Computed values

Within r2SCAN, monoclinic RbCrH$_{2}$O (space group C2) is found to have a theoretical least direct gap of 0.89 eV.

TaI3Br (space group Pm) was studied in HSE06 with spin-orbit coupling, where its band gap with spin-orbit coupling in HSE06 equals 1.20 eV, its spin splitting at the valence edge in HSE06 equals 31 meV, its Rashba coefficient of the valence edge in HSE06 equals 0.62 eV Å, its share of the valence edge's spins on one axis in HSE06 equals 94 %, its overall share of the valence edge's spins on one axis in HSE06 equals 91 % and its spin splitting at the conduction edge in HSE06 equals 0.000 meV.

Within r2SCAN+rVV10, V2MoO8 (space group P-3m1) is found to have a volume of 13.3 Å³/atom. Experiment gives V2MoO8 (Cmm2) a volume of 13.18 Å³/atom (diffraction).

CaLa3V4O12 (space group P-42m) was studied in r2SCAN, where its energy of formation equals -3.22 eV/atom.